Relaxed structures from a DFT study of interstitial Fe in WO3 (P21/c)

They can include metastable forms and reference structures, such as a clean host or a free molecule. Learned potentials proposed many of the starting structures, and made any amorphous part.

A periodic cell (FeO48W16, charge +1, atomic moments summing to 2.9 μB), relaxed in r2SCAN with forces of up to 0.24 eV/Å left:
65
Lattice="0 -10.3897 0 10.5708 0 0.0118 5.0934 -5.1948 7.7434" pbc="T T T"
O 9.255 -6.866 0.016
O 3.959 -6.849 0.045
O 3.969 -1.637 0.024
O 9.312 -1.623 0.044
O 5.053 -10.172 1.636
W 1.251 -9.042 1.61
O 7.719 -5.364 1.613
W 1.258 -3.901 1.643
W 6.584 -3.935 1.648
O 2.371 -10.558 1.653
O 7.704 -10.544 1.688
O 10.317 -10.157 1.724
W 6.581 -9.013 1.651
O 2.427 -5.316 1.651
O 5.063 -4.999 1.698
O 10.315 -4.948 1.673
W 4.031 -11.662 2.088
O 8.092 -2.779 2.134
W 9.146 -11.643 2.195
O 2.726 -7.953 2.177
O 8.054 -7.939 2.199
O 5.4 -7.6 2.174
O 10.711 -7.573 2.217
W 3.906 -6.485 2.191
W 9.216 -6.479 2.203
O 2.756 -2.736 2.238
O 5.46 -2.379 2.185
O 10.838 -2.292 2.361
Fe 12.301 -11.631 3.438
O 6.516 -9.433 3.818
O 11.78 -4.317 3.838
O 6.527 -4.215 3.792
O 3.8 -11.278 3.862
O 9.122 -11.322 3.92
O 11.82 -9.666 3.916
O 3.86 -6.142 3.909
O 9.135 -6.094 3.913
O 12.774 -12.694 5.335
O 4.848 -13.202 5.461
O 7.557 -12.775 5.535
W 6.568 -9.083 5.529
O 10.198 -7.985 5.481
O 7.602 -7.589 5.516
O 12.872 -7.596 5.533
W 11.834 -3.92 5.535
W 6.397 -3.763 5.484
O 10.197 -13.211 5.57
W 11.704 -8.969 5.595
O 4.927 -8.011 5.566
O 5.315 -10.587 6.043
O 7.922 -10.235 6.041
O 5.343 -5.378 6.032
O 13.245 -4.995 6.038
W 9.194 -11.723 6.072
W 14.389 -11.58 6.071
O 10.592 -10.576 6.104
O 13.209 -10.206 6.135
W 14.516 -6.519 6.06
W 9.071 -6.364 6.051
O 10.601 -5.375 6.067
O 7.917 -4.994 6.079
O 6.347 -13.884 7.646
O 11.737 -13.884 7.676
O 6.388 -8.696 7.683
O 11.648 -8.723 7.664

A periodic cell (FeO48W16, charge +1, atomic moments summing to 2.9 μB), relaxed in r2SCAN with forces of up to 0.30 eV/Å left:
65
Lattice="0 -10.3897 0 10.5708 0 0.0118 5.0934 -5.1948 7.7434" pbc="T T T"
O 6.523 -3.484 0.034
O 3.936 -6.847 0.051
O 9.288 -6.805 0.091
O 4.066 -1.647 0.092
O 9.233 -1.643 0.07
O 2.389 -10.554 1.698
O 7.732 -10.571 1.7
O 5.034 -10.198 1.7
O 10.322 -10.157 1.672
W 6.552 -9.195 1.665
W 1.144 -9.016 1.687
O 2.403 -5.413 1.701
O 7.68 -5.33 1.69
O 4.992 -4.958 1.718
W 1.254 -4.021 1.66
W 6.464 -3.91 1.727
O 10.284 -4.972 1.753
W 3.754 -11.672 2.137
O 2.808 -2.816 2.119
W 9.256 -11.796 2.212
O 2.786 -8.01 2.213
O 8.054 -7.964 2.197
O 5.478 -7.573 2.176
O 10.719 -7.528 2.233
W 3.94 -6.605 2.22
W 9.103 -6.498 2.24
O 10.805 -2.359 2.158
O 8.092 -2.791 2.258
O 5.547 -2.315 2.467
O 6.537 -9.463 3.825
O 11.81 -4.192 3.822
O 3.81 -11.347 3.883
O 9.217 -11.338 3.908
O 11.776 -9.442 3.855
O 3.884 -6.199 3.926
O 6.54 -4.39 3.872
O 9.081 -6.135 3.952
Fe 6.041 -11.989 4.277
O 7.545 -12.73 5.426
O 4.932 -13.205 5.523
W 11.715 -3.886 5.548
O 10.211 -13.187 5.576
O 12.868 -12.769 5.622
W 11.709 -9.092 5.567
W 6.46 -9.029 5.558
O 4.934 -8.017 5.584
O 10.202 -7.993 5.569
O 7.584 -7.574 5.607
O 12.863 -7.612 5.592
W 6.455 -4.015 5.59
O 5.39 -10.713 5.844
O 7.974 -10.197 6.037
O 10.627 -5.4 6.018
W 9.098 -11.665 6.082
W 14.304 -11.677 6.119
O 10.623 -10.587 6.093
O 13.255 -10.179 6.144
W 9.139 -6.495 6.101
W 14.319 -6.501 6.091
O 5.326 -5.412 6.073
O 13.239 -5.011 6.051
O 7.975 -4.991 6.152
O 11.688 -13.99 7.7
O 6.387 -13.887 7.715
O 6.36 -8.875 7.67

A periodic cell (FeO120W40, charge +2, atomic moments summing to 3.9 μB), relaxed in r2SCAN with forces of up to 0.17 eV/Å left:
161
Lattice="5.0934 -10.3897 7.7434 -10.3788 -5.1948 -7.7494 5.4774 -10.3897 -7.7316" pbc="T T T"
W -3.672 -14.369 -13.829
O -3.693 -14.585 -11.662
O -1.026 -16.555 -11.562
O -6.301 -11.349 -11.565
W -3.712 -14.199 -9.951
O 0.014 -18.387 -9.909
O -2.591 -17.993 -9.918
W 1.496 -14.234 -9.946
O -5.261 -13.189 -9.905
O 0.022 -13.183 -9.909
O -2.577 -12.792 -9.928
W -1.085 -21.982 -9.397
O -2.235 -20.582 -9.404
W -1.088 -16.824 -9.399
O -4.83 -15.782 -9.421
O 0.446 -15.789 -9.424
O -2.229 -15.397 -9.432
W -6.3 -11.629 -9.398
W -1.071 -11.571 -9.398
O -4.815 -10.586 -9.418
O -7.469 -10.157 -9.421
O -2.222 -10.18 -9.444
O 1.52 -19.147 -7.783
O -3.76 -13.939 -7.784
O 1.514 -13.938 -7.783
O -3.784 -8.753 -7.792
O -1.131 -22.399 -7.694
O -1.138 -17.212 -7.69
O -6.387 -12.007 -7.688
O -1.141 -11.988 -7.692
O 4.163 -12.01 -7.669
O -6.458 -6.841 -7.711
O -0.073 -20.553 -6.063
W 1.445 -19.558 -6.076
O -2.659 -15.76 -6.058
O -0.073 -15.356 -6.079
O 5.213 -15.367 -6.073
W -3.831 -14.368 -6.084
W 1.413 -14.319 -6.075
O -5.358 -10.181 -6.055
W -3.849 -9.157 -6.085
W 1.442 -9.163 -6.072
O -7.981 -5.364 -6.052
O -5.386 -4.984 -6.082
O 2.627 -20.936 -6.036
O 2.601 -15.739 -6.026
O -2.678 -10.551 -6.046
O 2.615 -10.55 -6.026
O -0.076 -10.168 -6.039
O 5.197 -10.173 -6.021
O 2.951 -23.552 -5.58
O 0.353 -23.152 -5.585
O 0.383 -17.944 -5.565
O 0.352 -12.756 -5.565
O -4.935 -7.57 -5.576
O 0.356 -7.563 -5.566
W -1.172 -22.141 -5.532
O -2.315 -18.342 -5.477
O 2.97 -18.342 -5.517
W -1.146 -16.954 -5.527
W 4.05 -16.901 -5.514
O -2.333 -13.156 -5.517
O 2.951 -13.154 -5.533
O -4.917 -12.79 -5.515
O 5.633 -12.775 -5.545
W -6.434 -11.773 -5.519
W 4.118 -11.772 -5.49
W -1.185 -11.749 -5.524
O -7.623 -7.971 -5.546
O -2.332 -7.956 -5.54
O 2.945 -7.937 -5.547
W -6.466 -6.58 -5.537
W -1.169 -6.566 -5.516
O 1.39 -19.78 -3.914
O -3.873 -14.797 -3.891
O 1.388 -14.589 -3.909
O 6.676 -14.609 -3.897
O -3.899 -9.408 -3.921
O 1.415 -9.387 -3.898
O -3.907 -4.212 -3.926
O 4.075 -21.767 -3.822
O -1.193 -16.499 -3.828
O 4.071 -16.513 -3.807
O -6.504 -11.353 -3.816
O 4.064 -11.364 -3.78
O -1.21 -11.343 -3.816
O -1.208 -6.16 -3.807
Fe -4.341 -17.097 -3.509
O -2.852 -17.889 -2.347
O -0.152 -2.803 -2.278
W 1.338 -19.363 -2.21
W 6.609 -19.368 -2.192
O -0.208 -18.39 -2.185
O 5.099 -18.372 -2.177
O 2.496 -17.968 -2.18
O 7.792 -17.989 -2.17
W -3.93 -14.178 -2.188
W 1.336 -14.178 -2.202
W 6.616 -14.201 -2.193
O -5.464 -13.21 -2.199
O -0.197 -13.187 -2.183
O 5.101 -13.187 -2.167
O -2.8 -12.794 -2.244
O 2.498 -12.787 -2.155
W -3.949 -9.022 -2.212
W 1.361 -8.976 -2.193
O -0.164 -7.986 -2.157
O -2.78 -7.607 -2.192
O 2.515 -7.573 -2.161
W 1.381 -3.94 -2.183
O -2.771 -2.418 -2.186
O -4.99 -15.916 -1.84
O 5.564 -20.981 -1.678
W -1.263 -16.784 -1.663
O 0.257 -15.79 -1.669
O -2.412 -15.37 -1.661
O 2.858 -15.38 -1.677
W -1.239 -11.578 -1.669
O -5.023 -10.599 -1.69
O 0.27 -10.58 -1.665
O -2.426 -10.202 -1.706
W -1.31 -6.426 -1.658
O 0.242 -5.39 -1.657
O -2.435 -5.006 -1.689
O 8.166 -20.578 -1.641
W 4.01 -16.77 -1.637
O 5.548 -15.778 -1.648
W 4.035 -11.588 -1.643
O 2.869 -10.199 -1.643
O -4.023 -14.017 -0.092
O 1.331 -3.54 -0.056
O 6.593 -19.153 -0.04
O 1.302 -13.96 -0.05
O 6.561 -13.884 0.002
O -1.337 -12.004 0.033
O 1.314 -8.736 -0.025
O 3.954 -17.184 0.066
O 4.016 -12.03 0.084
O -1.353 -6.815 0.052
O 2.403 -15.76 1.701
O 7.703 -15.712 1.678
O 4.997 -15.321 1.717
W 1.226 -14.382 1.652
W 6.522 -14.336 1.696
O 2.408 -10.552 1.721
O -0.252 -10.171 1.683
O 5.036 -10.177 1.664
W 1.173 -9.057 1.691
O 2.421 -5.367 1.693
W 1.258 -3.98 1.65
W 3.793 -11.7 2.137
O 2.783 -13.18 2.18
O 0.179 -12.766 2.165
W -1.36 -11.78 2.2
O 2.779 -7.972 2.198
O 0.164 -7.54 2.173
O 5.539 -12.681 2.443
O 1.211 -9.4 3.833
O 6.534 -14.742 3.858
O 3.87 -11.317 3.884
W 3.735 -11.637 6.1

A periodic cell (FeO120W40, charge +4, atomic moments summing to 3.8 μB), relaxed in r2SCAN with forces of up to 0.14 eV/Å left:
161
Lattice="5.0934 -10.3897 7.7434 -10.3788 -5.1948 -7.7494 5.4774 -10.3897 -7.7316" pbc="T T T"
W -3.825 -14.192 -13.452
O -3.705 -14.589 -11.624
O -6.342 -11.349 -11.589
O -0.967 -16.61 -11.546
O -0.005 -18.419 -9.864
O -2.615 -17.97 -9.936
W 1.691 -14.281 -9.936
O 0.028 -13.281 -9.881
O -5.281 -13.2 -9.9
O -2.601 -12.774 -9.898
W -3.758 -14.134 -9.792
O -2.2 -15.392 -9.482
O -7.525 -10.155 -9.472
O -2.129 -10.233 -9.499
W -1.098 -21.937 -9.392
O -2.237 -20.54 -9.447
W -1.052 -16.786 -9.435
O -4.813 -15.796 -9.407
O 0.468 -15.821 -9.416
W -0.883 -11.752 -9.412
W -6.38 -11.542 -9.425
O -4.821 -10.614 -9.448
O 0.519 -10.634 -9.414
O 1.533 -19.208 -7.767
O -3.754 -13.97 -7.81
O 1.531 -13.981 -7.779
O -3.727 -8.847 -7.814
O -6.699 -6.628 -7.83
O -1.185 -22.32 -7.677
O -1.165 -17.189 -7.684
O -6.447 -11.969 -7.724
O -1.089 -12.036 -7.695
O 4.139 -11.977 -7.676
W 1.464 -19.624 -6.064
O -0.104 -15.368 -6.068
O 5.188 -15.366 -6.065
W -3.87 -14.382 -6.061
W 1.412 -14.366 -6.072
O -5.375 -10.168 -6.064
W -3.827 -9.228 -6.097
W 1.439 -9.199 -6.085
O -5.407 -4.986 -6.079
O 2.603 -21.017 -6.006
O -0.097 -20.549 -6.041
O -2.719 -15.773 -6.009
O 2.579 -15.788 -6.027
O -2.683 -10.622 -6.032
O 2.604 -10.593 -6.033
O -0.084 -10.185 -6.044
O 5.186 -10.124 -5.978
O -8.03 -5.461 -6.041
W -1.159 -17.03 -5.702
O -4.888 -7.568 -5.684
O 0.36 -23.074 -5.637
W -1.399 -22.005 -5.576
O -2.315 -18.388 -5.588
O 0.364 -17.964 -5.601
O -2.307 -13.198 -5.552
O 0.39 -12.775 -5.567
O -4.917 -12.748 -5.625
O 5.664 -12.747 -5.587
O -7.56 -8.001 -5.585
O -2.306 -8.023 -5.554
O 2.978 -7.982 -5.56
O 0.386 -7.572 -5.579
O 2.994 -23.609 -5.526
O 2.969 -18.387 -5.537
W 4.055 -16.943 -5.521
O 2.98 -13.211 -5.521
W -6.463 -11.776 -5.545
W -1.165 -11.8 -5.516
W 4.098 -11.807 -5.512
W -6.405 -6.625 -5.519
W -1.166 -6.628 -5.535
O -3.979 -14.559 -3.959
O 1.42 -19.812 -3.899
O -1.2 -16.58 -3.863
O 1.374 -14.604 -3.905
O 6.66 -14.569 -3.927
O -3.911 -9.381 -3.931
O 1.407 -9.417 -3.918
O -3.867 -4.244 -3.917
O 4.12 -21.816 -3.808
O 4.056 -16.553 -3.816
O -6.496 -11.391 -3.83
O -1.205 -11.405 -3.809
O 4.085 -11.37 -3.812
O -1.206 -6.204 -3.831
W -4.007 -14.14 -2.26
W 1.577 -19.549 -2.168
W 6.624 -19.343 -2.197
O 5.076 -18.4 -2.162
O -2.825 -17.965 -2.245
O 2.483 -17.987 -2.181
O 7.758 -17.944 -2.178
W 1.362 -14.157 -2.205
W 6.62 -14.174 -2.22
O 5.066 -13.198 -2.164
O -2.847 -12.785 -2.177
O 2.477 -12.755 -2.203
W -3.933 -9.002 -2.215
W 1.412 -9.03 -2.213
O -0.184 -8.041 -2.162
O -2.799 -7.591 -2.181
O 2.491 -7.585 -2.201
W 1.299 -3.78 -2.223
O -0.224 -2.801 -2.163
O -2.789 -2.38 -2.191
O -0.18 -18.477 -2.103
O -5.537 -13.223 -2.096
O -0.21 -13.223 -2.145
W -1.083 -16.964 -2.038
O -2.419 -15.359 -1.758
O 8.191 -20.546 -1.692
W 4.018 -16.773 -1.65
O 0.267 -15.845 -1.731
O 5.543 -15.787 -1.688
O 2.855 -15.378 -1.694
W -1.241 -11.592 -1.655
W 4.054 -11.606 -1.652
O -5.026 -10.614 -1.701
O 0.271 -10.608 -1.673
O -2.419 -10.208 -1.716
O 2.883 -10.183 -1.699
W -1.186 -6.504 -1.674
O 0.265 -5.415 -1.688
O -2.385 -5.015 -1.723
O -4.94 -15.826 -1.607
Fe -2.892 -15.751 -0.081
O 1.317 -14.001 -0.053
O 1.309 -3.55 -0.059
O 6.604 -19.175 -0.047
O -3.785 -14.189 0.049
O 6.55 -13.929 -0.042
O 1.298 -8.759 -0.041
O -1.32 -6.83 0.041
O 3.95 -17.195 0.052
O -1.33 -12.01 0.054
O 3.931 -11.996 0.053
W 1.228 -3.99 1.647
O 2.386 -15.81 1.701
O 4.949 -15.342 1.67
W 1.248 -14.416 1.652
W 6.346 -14.221 1.674
O 2.37 -10.57 1.728
O -0.283 -10.173 1.696
O 4.992 -10.152 1.665
W 1.175 -9.087 1.674
O 2.395 -5.38 1.696
O 7.596 -15.735 1.753
O 2.777 -13.195 2.21
O 0.204 -12.789 2.158
O 5.437 -12.691 2.153
W -1.316 -11.808 2.208
W 3.776 -11.695 2.214
O 2.779 -7.992 2.171
O 0.166 -7.547 2.163
O 6.426 -14.565 3.809
O 1.196 -9.38 3.83
O 3.876 -11.326 3.927
W 3.823 -11.567 6.097

A periodic cell (FeO120W40, charge +1, atomic moments summing to 2.9 μB), relaxed in r2SCAN:
161
Lattice="5.0934 -10.3897 7.7434 -10.3788 -5.1948 -7.7494 5.4774 -10.3897 -7.7316" pbc="T T T"
W -3.664 -14.36 -13.808
O -3.712 -14.647 -11.65
O -1.036 -16.574 -11.559
O -6.314 -11.386 -11.555
O -0.007 -18.426 -9.923
O -2.591 -18.03 -9.931
W -3.754 -14.219 -9.949
W 1.513 -14.245 -9.94
O -5.278 -13.227 -9.918
O 0.011 -13.224 -9.914
O -2.583 -12.83 -9.938
W -1.079 -22.025 -9.388
O -2.24 -20.637 -9.42
W -1.097 -16.824 -9.395
O -4.816 -15.827 -9.409
O 0.447 -15.83 -9.431
O -2.235 -15.42 -9.419
W -6.372 -11.639 -9.399
W -1.084 -11.625 -9.371
O -4.857 -10.623 -9.409
O 0.44 -10.626 -9.392
O -7.545 -10.257 -9.433
O -2.253 -10.242 -9.393
O 1.487 -19.183 -7.786
O -3.777 -13.97 -7.788
O 1.489 -13.977 -7.799
O -3.791 -8.785 -7.78
O -1.155 -22.445 -7.688
O -1.147 -17.228 -7.691
O -6.437 -12.055 -7.693
O -1.149 -12.054 -7.669
O 4.135 -12.065 -7.7
O -6.438 -6.847 -7.687
O -0.052 -20.643 -6.05
W 1.408 -19.524 -6.067
W -3.866 -14.351 -6.078
W 1.426 -14.328 -6.08
O 5.232 -10.251 -6.063
W 1.463 -9.189 -6.068
W -3.814 -9.124 -6.062
O -5.338 -5.033 -6.078
O 2.624 -20.969 -6.028
O -2.677 -15.771 -6.026
O 2.607 -15.777 -6.04
O 5.234 -15.463 -6.031
O -0.05 -15.431 -6.047
O -2.668 -10.576 -6.024
O 2.621 -10.602 -6.046
O -5.337 -10.229 -6.037
O -0.055 -10.241 -6.043
O -7.956 -5.389 -6.039
O 0.312 -23.233 -5.563
O 0.305 -18.034 -5.57
O 2.936 -13.19 -5.55
O 5.608 -12.854 -5.562
O -4.959 -12.828 -5.561
O 0.317 -12.834 -5.556
O -7.633 -8.013 -5.554
O -2.343 -7.973 -5.564
O -4.969 -7.631 -5.565
O 2.936 -23.569 -5.497
W -1.195 -22.154 -5.524
O -2.355 -18.366 -5.548
O 2.914 -18.384 -5.544
W -1.203 -16.928 -5.522
W 4.042 -16.933 -5.523
O -2.354 -13.17 -5.522
W -1.198 -11.751 -5.522
W 4.114 -11.776 -5.526
W -6.428 -11.707 -5.54
O 2.927 -8.001 -5.525
O 0.332 -7.644 -5.52
W -6.497 -6.584 -5.535
W -1.129 -6.568 -5.535
O 1.388 -19.842 -3.901
O -3.905 -14.652 -3.91
O 1.415 -14.669 -3.905
O 6.689 -14.658 -3.905
O 1.368 -9.506 -3.884
O -3.889 -9.447 -3.909
O -3.915 -4.258 -3.941
O 4.06 -21.718 -3.783
O -1.205 -16.569 -3.805
O 4.032 -16.575 -3.806
O -6.501 -11.386 -3.821
O -1.19 -11.36 -3.788
O 4.077 -11.384 -3.816
O -1.242 -6.181 -3.828
W 1.333 -19.427 -2.198
W 6.622 -19.432 -2.209
O -0.178 -18.405 -2.17
O 5.107 -18.419 -2.187
O 7.799 -18.051 -2.194
O -2.778 -18.031 -2.176
O 2.506 -18.037 -2.173
W -3.985 -14.284 -2.201
W 1.359 -14.241 -2.215
W 6.625 -14.236 -2.203
O -5.462 -13.233 -2.179
O -0.16 -13.224 -2.208
O 5.107 -13.232 -2.199
O -2.785 -12.84 -2.185
O 2.511 -12.835 -2.193
W 1.331 -9.05 -2.191
W -3.968 -9.024 -2.207
O -0.2 -8.062 -2.171
O 2.498 -7.665 -2.205
O -2.794 -7.644 -2.188
W 1.342 -3.836 -2.208
O -0.188 -2.834 -2.192
O -2.79 -2.462 -2.209
O 8.127 -20.642 -1.668
O -5.037 -15.837 -1.688
O 5.531 -15.824 -1.677
O -2.431 -15.431 -1.689
W -1.345 -11.679 -1.727
W 4.043 -11.631 -1.663
O -5.021 -10.644 -1.678
O -2.405 -10.234 -1.675
O 2.873 -10.243 -1.654
W -1.273 -6.442 -1.66
O 0.245 -5.439 -1.695
O -2.443 -5.048 -1.696
W -1.259 -16.819 -1.645
W 4.015 -16.833 -1.642
O 0.256 -15.79 -1.616
O 2.842 -15.433 -1.62
O 0.336 -10.684 -1.485
O 6.591 -19.178 -0.031
O -3.969 -13.981 -0.046
O 6.59 -13.982 -0.043
O 1.286 -13.696 0.034
O -1.316 -12.119 0.025
O 3.961 -12.089 0.033
O 1.339 -8.703 -0.026
O -1.34 -6.845 0.046
O 1.298 -3.619 -0.044
O 3.981 -17.26 0.06
Fe 0.774 -11.739 0.27
O 2.335 -10.701 1.526
O -0.191 -10.317 1.543
O 2.408 -15.777 1.623
O 7.702 -15.774 1.714
O 5.03 -15.421 1.697
W 1.254 -14.402 1.749
W 6.543 -14.339 1.675
O 5.011 -10.216 1.676
W 1.293 -9.049 1.692
O 2.417 -5.429 1.708
W 1.244 -3.994 1.669
O 2.765 -13.216 2.249
O 0.145 -12.781 2.174
O 5.406 -12.81 2.175
W 3.885 -11.763 2.199
W -1.443 -11.727 2.249
O 2.779 -8.043 2.206
O 0.093 -7.68 2.179
O 6.489 -14.627 3.829
O 1.197 -9.487 3.816
O 3.836 -11.337 3.903
W 3.798 -11.657 6.072

A periodic cell (FeO120W40, charge +3, atomic moments summing to 4.8 μB), relaxed in r2SCAN with forces of up to 0.18 eV/Å left:
161
Lattice="5.0934 -10.3897 7.7434 -10.3788 -5.1948 -7.7494 5.4774 -10.3897 -7.7316" pbc="T T T"
W -3.729 -14.29 -13.832
O -3.693 -14.605 -11.677
O -1.07 -16.418 -11.614
O -6.286 -11.345 -11.558
O -0.111 -18.494 -10.223
O -2.613 -18.002 -9.995
W -3.715 -14.212 -9.964
W 1.558 -14.202 -9.967
O -5.242 -13.193 -9.914
O 0.038 -13.205 -9.923
O -2.549 -12.834 -9.943
O 0.483 -15.839 -9.479
O -2.228 -10.221 -9.468
W -1.069 -21.977 -9.383
O -2.256 -20.598 -9.423
W -1.038 -16.833 -9.45
O -4.831 -15.788 -9.425
O -2.223 -15.451 -9.42
W -6.309 -11.595 -9.4
W -1.048 -11.598 -9.416
O -4.809 -10.588 -9.436
O -7.484 -10.22 -9.424
O 1.476 -19.115 -7.831
O -1.063 -17.28 -7.753
O 1.528 -13.973 -7.806
O -3.766 -13.937 -7.791
O -3.742 -8.711 -7.822
O -1.157 -22.419 -7.693
O -6.349 -11.98 -7.653
O -1.109 -11.996 -7.704
O 4.184 -12.013 -7.68
O -6.427 -6.842 -7.695
O 2.619 -20.955 -6.1
O -0.06 -20.556 -6.073
W 1.462 -19.567 -6.098
O -2.651 -15.763 -6.105
O 2.631 -15.762 -6.057
O -0.064 -15.372 -6.09
O 5.239 -15.352 -6.072
W -3.774 -14.358 -6.092
W 1.471 -14.379 -6.103
O -2.666 -10.543 -6.085
O -0.061 -10.168 -6.075
O 5.2 -10.167 -6.065
W 1.482 -9.197 -6.085
W -3.737 -9.099 -6.122
O -8.012 -5.422 -6.094
O 2.629 -10.581 -6.04
O -5.373 -10.058 -6.005
O 2.971 -23.592 -5.587
O 0.368 -23.136 -5.588
O 2.986 -18.358 -5.572
O -2.309 -18.347 -5.569
O 0.394 -17.962 -5.569
W -1.117 -16.958 -5.551
O -2.304 -13.153 -5.577
O 2.995 -13.184 -5.555
O 0.388 -12.774 -5.573
W -6.43 -11.792 -5.615
W -1.119 -11.767 -5.558
O 0.382 -7.58 -5.567
W -6.478 -6.356 -5.6
W -1.209 -22.116 -5.525
W 4.148 -16.962 -5.533
O -4.904 -12.744 -5.532
O 5.715 -12.75 -5.534
W 4.161 -11.804 -5.518
O 2.979 -7.962 -5.524
O -2.332 -7.929 -5.537
W -1.09 -6.541 -5.524
O -4.99 -7.628 -5.435
O -7.46 -8.119 -5.325
Fe -6.034 -9.012 -4.244
O 1.411 -19.808 -3.964
O 4.072 -21.773 -3.852
O -1.187 -16.546 -3.851
O 6.655 -14.665 -3.898
O -3.856 -14.603 -3.942
O 1.422 -14.639 -3.933
O -6.477 -10.99 -3.928
O -3.965 -9.456 -3.898
O 1.41 -9.389 -3.917
O -3.858 -4.205 -3.949
O 4.108 -16.561 -3.826
O -1.181 -11.374 -3.845
O 4.09 -11.37 -3.82
O -1.154 -6.154 -3.817
W 1.366 -19.38 -2.258
O 7.824 -17.994 -2.255
O -5.459 -13.147 -2.26
W 6.695 -19.413 -2.215
O -0.153 -18.385 -2.207
O 5.139 -18.407 -2.158
O -2.738 -18.002 -2.224
O 2.54 -18.008 -2.232
W 1.463 -14.279 -2.221
W -3.946 -14.179 -2.241
W 6.611 -14.196 -2.204
O -0.152 -13.236 -2.169
O 5.077 -13.213 -2.164
O -2.77 -12.798 -2.202
O 2.511 -12.814 -2.212
W 1.369 -8.98 -2.209
O -0.169 -7.992 -2.167
O -2.79 -7.582 -2.207
O 2.539 -7.601 -2.171
W 1.383 -3.801 -2.199
O -0.143 -2.798 -2.167
O -2.753 -2.417 -2.201
W -3.774 -9.073 -2.13
O -2.41 -10.208 -1.778
O 5.561 -20.987 -1.7
O 8.16 -20.604 -1.685
W 4.088 -16.867 -1.654
W -1.257 -16.786 -1.661
O -5.028 -15.768 -1.704
O 0.264 -15.792 -1.673
O -2.429 -15.404 -1.697
O 2.88 -15.434 -1.715
W -1.139 -11.737 -1.71
W 4.036 -11.591 -1.657
O 0.255 -10.588 -1.687
O 2.848 -10.216 -1.7
W -1.217 -6.378 -1.652
O -2.396 -5.006 -1.706
O 5.542 -15.798 -1.628
O -5.049 -10.576 -1.639
O 0.298 -5.384 -1.636
O 1.37 -13.954 -0.055
O -4.005 -13.943 -0.07
O 6.654 -19.155 -0.044
O 6.612 -13.932 -0.036
O -1.315 -12.017 0.01
O 1.35 -8.751 -0.035
O -1.306 -6.81 0.046
O 1.389 -3.503 -0.02
O 3.97 -17.241 0.055
O 3.968 -11.99 0.053
O -0.264 -10.183 1.646
O 2.413 -5.403 1.624
O 2.465 -15.747 1.674
O 7.716 -15.744 1.712
O -0.22 -15.388 1.665
O 5.04 -15.36 1.685
W 1.382 -14.31 1.659
W 6.555 -14.309 1.67
O 2.435 -10.547 1.708
O 5.039 -10.15 1.696
W 1.229 -9.178 1.664
W 1.293 -3.981 1.67
O 0.173 -12.781 2.139
O 2.795 -13.138 2.175
O 5.467 -12.757 2.183
W -1.352 -11.803 2.179
W 3.973 -11.689 2.204
O 0.204 -7.572 2.177
O 2.811 -7.957 2.272
O 6.508 -14.61 3.84
O 1.21 -9.432 3.811
O 3.904 -11.346 3.917
W 3.857 -11.619 6.087

A periodic cell (FeO48W16, charge +3, atomic moments summing to 4.8 μB), relaxed in r2SCAN with forces of up to 0.13 eV/Å left:
65
Lattice="0 -10.3897 0 10.5708 0 0.0118 5.0934 -5.1948 7.7434" pbc="T T T"
O 4.008 -6.857 0.028
O 9.339 -6.879 0.02
O 1.366 -3.47 0.013
O 1.282 -8.391 0.092
O 3.932 -1.675 0.097
O 9.224 -1.613 0.059
Fe 0.841 -6.445 0.345
O 2.247 -5.553 1.459
O 2.389 -10.592 1.641
O 10.35 -5.069 1.581
O 4.957 -4.96 1.65
W 6.477 -4.004 1.636
O 7.654 -10.547 1.723
O 5 -10.158 1.725
O 10.302 -10.198 1.651
W 6.55 -9.029 1.697
O 7.682 -5.384 1.663
W 1.303 -3.74 1.738
W 1.224 -9.233 1.771
W 4.036 -11.665 2.213
W 9.05 -11.737 2.194
O 8.057 -7.965 2.227
O 5.436 -7.549 2.187
O 10.743 -7.502 2.181
W 3.843 -6.573 2.2
O 2.804 -2.81 2.247
O 8.011 -2.799 2.215
O 5.46 -2.371 2.203
O 10.674 -2.43 2.18
O 2.801 -8.023 2.268
W 9.172 -6.474 2.268
O 11.745 -9.394 3.79
O 6.507 -4.27 3.813
O 11.777 -4.327 3.817
O 3.907 -11.319 3.946
O 9.154 -11.338 3.89
O 6.423 -9.491 3.889
O 3.835 -6.104 3.89
O 9.101 -6.087 3.959
O 4.958 -13.166 5.507
O 10.245 -13.217 5.505
O 7.645 -12.822 5.527
W 11.713 -8.958 5.538
O 12.884 -7.593 5.527
W 11.597 -4.018 5.541
W 6.453 -3.795 5.494
O 12.854 -12.826 5.609
W 6.365 -9.116 5.594
O 4.912 -8.033 5.603
O 10.199 -7.991 5.569
O 7.576 -7.656 5.576
W 14.204 -11.722 6
O 10.688 -10.601 6.032
W 9.17 -11.6 6.073
O 7.997 -10.222 6.087
O 13.281 -10.189 6.056
W 8.944 -6.499 6.131
W 14.419 -6.385 6.102
O 10.576 -5.452 6.055
O 5.342 -5.355 6.104
O 13.229 -5.009 6.078
O 7.902 -5.029 6.183
O 5.488 -10.702 6.348
O 11.656 -13.958 7.721
O 11.676 -8.773 7.679
